DFT results

r2SCAN predicts that In2Ga2P3As (space group Amm2) has an a of 4.046 angstrom, a b-axis length of 8.064 angstrom, a c lattice constant of 11.53 angstrom, a theoretical density of 4.741 g cm⁻³, a mean nearest-neighbour (NN) spacing of 2.438 angstrom and a mean nearest-neighbour (NN) distance of gallium for a coordination number of 4 of 2.413 angstrom.
r²SCAN+D3(BJ) gives TaNbW2Se8 (space group Pmm2) an a of 3.373 angstrom, a b-axis length of 12.95 angstrom and a c lattice constant of 5.857 angstrom.
PBE gives rhombohedral ordered Cd0.5Zn0.5O (space group R3m) an a of 3.428 angstrom and a c lattice constant of 17.23 angstrom.
PBEsol predicts that L10 FePt (remark: not the ground state) has an a of 2.701 angstrom and a c lattice constant of 3.651 angstrom. Measurements on it find a = 2.722, c = 3.7 Å.
LDA predicts that tetragonal intermetallic TiNiCu (space group I4mm) has an a of 3.059 angstrom, a c lattice constant of 7.708 angstrom, a theoretical density of 7.832 g cm⁻³, a mean nearest-neighbour (NN) spacing of 2.491 angstrom and a smallest interatomic separation of 2.483 angstrom.
rVV10 gives monoclinic ordered GeS0.25Se0.375Te0.375 (space group Pm) an a of 8.984 angstrom, a b-axis length of 4.040 angstrom and a c lattice constant of 11.66 angstrom.
PBE predicts that zinc-blende Si0.5Ge0.5 has an a of 5.612 angstrom.
r2SCAN gives ilmenite-type TiZnO3 an a of 5.071 angstrom and a c lattice constant of 13.87 angstrom. Experiment gives it a = 5.079, c = 13.927 Å (ilmenite).
PBEsol predicts that In replacing Si (8-fold site) in orthorhombic CsEuSi4 (cesium europium silicide) (space group Pmmm) (1 of 16 replaced) has an a of 3.929 angstrom, a b-axis length of 4.245 angstrom, a c lattice constant of 9.687 angstrom, an avg. dopant–NN distance (2 neighbors) of 2.616 angstrom and a relative change in mean atomic volume of 1.998 %.
PBEsol predicts that Al replacing Ge (4-fold site) in rhombohedral Ge2SiN4 (space group R3m) (1 of 8 replaced) has an a of 5.706 angstrom, a c lattice constant of 14.02 angstrom, an avg. dopant–NN distance (4 neighbors) of 1.878 angstrom and a relative change in mean atomic volume of 0.280 %.
LDA gives Bi replacing Te in trigonal ordered CdSe0.5Te0.5 (space group P3m1) (1 of 9 replaced) an a of 4.358 angstrom, a c lattice constant of 7.248 angstrom, an avg. dopant–NN distance (4 neighbors) of 2.776 angstrom and a relative change in mean atomic volume of 0.289 %.
PBE+D3(BJ) gives Bi replacing Se (site 2 of 5) in trigonal PtSSe (space group P3m1) (6.67% Bi-doped) an a of 3.684 angstrom, a c lattice constant of 23.76 angstrom, an avg. dopant–NN distance (3 neighbors) of 2.721 angstrom and a relative change in mean atomic volume of 1.062 %.
PBE+D3(BJ) gives trigonal ordered GaSe0.75S0.25 (space group P3m1) an a of 3.739 angstrom and a c lattice constant of 15.84 angstrom.
PBE gives Pb replacing Nb (site 2 of 4) in orthorhombic ordered NbW0.5Mo0.5 (space group Pmm2) (6.25% Pb-doped) an a of 3.229 angstrom, a b-axis length of 4.603 angstrom, a c lattice constant of 9.188 angstrom, an avg. dopant–NN distance (14 neighbors) of 3.039 angstrom and a relative change in mean atomic volume of 1.073 %.
PBEsol predicts that Se replacing S in orthorhombic ZnGeCS (space group I2_12_12_1) (1 of 8 replaced) has an a of 4.877 angstrom, a b-axis length of 4.998 angstrom, a c lattice constant of 10.21 angstrom, an avg. dopant–NN distance (4 neighbors) of 2.441 angstrom and a relative change in mean atomic volume of 0.976 %.
PBEsol predicts that monoclinic ordered In0.625Al0.375N (space group Cm) has an a of 12.45 angstrom, a b-axis length of 3.352 angstrom and a c lattice constant of 11.68 angstrom.